Simulation summary

We ran PBEsol+U+V (U and V by linear response) on layered LiCrO2 [R-3m] and found that its DFT+U+V bandgap Eg (PBEsol functional) is 4.60 eV. When NbCuAl [Amm2] is calculated with r2SCAN, the ρ_calc is 6.98 g/cm³, the decomposition energy (negative if stable) is 35 meV atom⁻¹, the cohesion energy is 4.97 eV/atom and the Fermi-level density of states is 0.46 per eV per atom. We ran r2SCAN+rVV10 on Ac2S3 [Pnma] and found that its formation energy is -2.56 eV/atom. When Li2NiZrO4 [P4/mmm] is calculated with PBE, the net spin moment is 0.00 Bohr magnetons per atom. We ran r2SCAN on Rb2NiAs2 [Cmcm] and found that its ρ_calc is 4.09 g/cm³ and its cohesion energy is 2.88 eV/atom. When ScMgTl [P6_3/mmc] is calculated with r2SCAN, the rigidity modulus is 40.6 GPa and the Young's modulus is 100 GPa. We ran r2SCAN+U on La2MnVO6 [P2_1/c] (remark: the magnetic order is undecided) and found that its largest atomic magnetic moment is 4.11 Bohr magnetons, its saturation magnetization is 0.56 T and its energy of the lowest non-ferromagnetic order relative to the ferromagnetic state is 0.0 meV per magnetic atom. When FeAl3O6 [R3] is calculated with r2SCAN+U (remark: the magnetic order is undecided), the largest atomic magnetic moment is 3.95 Bohr magnetons, the saturation magnetization is 0.65 T and the energy of the lowest non-ferromagnetic order relative to the ferromagnetic state is 0.0 meV per magnetic atom. When ScCrO3 [Pnma] is calculated with r2SCAN, the largest atomic magnetic moment is 2.32 Bohr magnetons, the saturation magnetization is 0.00 T and the energy of the lowest non-ferromagnetic order relative to the ferromagnetic state is -22 meV per magnetic atom. In experiments on it, the ordered moment is 2.7 μB (for Cr, 1.5 K, neutron powder diffraction). We ran r2SCAN on CsMgCo2O6 [P-1] and found that its computed electronic band gap is 0.13 eV. When Cr2Pt4Ge [I4/mmm] is calculated with PBE, the formation energy is -0.34 eV/atom. We ran r2SCAN+U on VMoO5 [P4/n] and found that its decomposition energy (negative if stable) is 54 meV atom⁻¹. We ran PBEsol on Ti5AgSb3 [P6_3/mcm] and found that its formation energy is -0.49 eV/atom. We ran r2SCAN on CaNiAs [P-6m2] and found that its computed electronic band gap is 0.00 eV. When UOF2 [Cmcm] is calculated with r2SCAN, the formation energy is -3.86 eV/atom. Experimentally, UOF2 (phase not stated) has a formation enthalpy of -358.3 kcal/mol (298 K). We ran r2SCAN on LiPt2B2 [I4/mmm] and found that its ρ_calc is 11.87 g/cm³, its decomposition energy (negative if stable) is 48 meV atom⁻¹, its cohesion energy is 5.46 eV/atom and its Fermi-level density of states is 0.42 per eV per atom. We ran r2SCAN on NpIrPtGaSi [Cmme] and found that its formation energy is -0.91 eV/atom. We ran r2SCAN+DMFT on the frontier bands at 600 K on RbTc2O3F3 [Fdd2] (bands: r2scan, kelvin: 600) and found that its single-axis instantaneous local moment (frontier-band DMFT) is 2.93 Bohr magnetons. When AcTaO4 [Cmc2_1] is calculated with r2SCANh, the volume per atom is 14.2 Å³ per atom. We ran r2SCAN+U fit to orders on KFePO4 [P-1] (transition: Néel) and found that its Curie–Weiss temperature ΘCW from exchange parameters fitted to magnetic orderings is 81 K, its magnon bandwidth from energy mapping is 31 meV and its magnon velocity from energy mapping is 2.3 km s⁻¹. When NaReO3 [Fd-3m] (no spin) is calculated with r2SCAN, the formation energy is -1.67 eV/atom. When SiOS [R-3] is calculated with r2SCAN, the ρ_calc is 2.18 g/cm³, the decomposition energy (negative if stable) is 66 meV atom⁻¹ and the cohesion energy is 5.31 eV/atom. When TlAgSe [Pnma] is calculated with r2SCAN, the ρ_calc is 8.74 g/cm³, the decomposition energy (negative if stable) is -12 meV atom⁻¹ and the cohesion energy is 2.81 eV/atom. As measured, it has a density of 8.93 g/cm³ (TiNiSi type, X-ray diffraction). When Ag2CuMnO4 [C2] is calculated with PBE, the ρ_calc is 6.45 g/cm³, the decomposition energy (negative if stable) is 131 meV atom⁻¹ and the cohesion energy is 3.82 eV/atom. We ran r2SCAN on LiBa4Bi3O12 [Im-3m] and found that its ρ_calc is 7.43 g/cm³, its decomposition energy (negative if stable) is -29 meV atom⁻¹ and its cohesion energy is 4.53 eV/atom. We ran r2SCAN+rVV10 on cubic perovskite CsCaF3 [Pm-3m] and found that its volume per atom is 18.1 Å³ per atom. We ran HSE06 on KAu3Po2 [P-3m1] and found that its computed electronic band gap is 1.10 eV. When CsMn2N2 [I4/mmm] is calculated with r2SCAN, the largest atomic magnetic moment is 3.11 Bohr magnetons, the saturation magnetization is 0.00 T, the spin polarization ratio at the Fermi energy (absolute value) is 0.0 % and the energy of the lowest non-ferromagnetic order relative to the ferromagnetic state is -311.7 meV per magnetic atom. We ran PBE on LiBH4 [F-43m] and found that its ρ_calc is 0.72 g/cm³, its decomposition energy (negative if stable) is 61 meV atom⁻¹ and its cohesion energy is 3.10 eV/atom. Experimentally, LiBH4 (orthorhombic, Pnma) has a density of 0.66 g/cm³. When La2Cr2O5 [P4_2/m] is calculated with r2SCAN+U, the ρ_calc is 6.09 g/cm³ and the decomposition energy (negative if stable) is 139 meV atom⁻¹. We ran r2SCAN on Cu3GaTiSe4 [P-43m] and found that its volume per atom is 22.8 Å³ per atom. When KNi3Be2Sb2 [R-3m] is calculated with r2SCAN+rVV10, the ρ_calc is 5.89 g/cm³, the decomposition energy (negative if stable) is 70 meV atom⁻¹, the cohesion energy is 4.00 eV/atom and the Fermi-level density of states is 0.47 per eV per atom.